First-principles data

Q: What does BEEF-vdW give for CrN [I4/mmm]?
A: The atomic volume is 9 Å^3/atom.
In the lab, CrN (Fm-3m) shows a volume of 8.92 Å³/atom (diffraction).

Task: estimate the MACE-MPA-0 (machine-learned potential) result for Cu4Y3Ge4 [Immm, no. 71].
Answer: atomic volume 18 Å^3/atom